Simulation summary

[evGW@r²SCAN] H2HfS [Pmn2_1, orthorhombic]: theoretical band gap Eg = 1.02 eV
[HSEsol] beta-O3Te, at p = 4 GPa: theoretical band gap Eg = 3.07 eV; vs experimental value: O3Te (R-3c) at ambient pressure: optical gap 3.1 eV (at an unstated temperature, by diffuse reflectance)
[DFT-HSE06] Ag3Bi6Ni2Pt [R-3, rhombohedral]: theoretical band gap Eg = 0.00 eV
[r²SCAN+rVV10] PtS6SnZr [P3m1, trigonal]: theoretical band gap Eg = 0.86 eV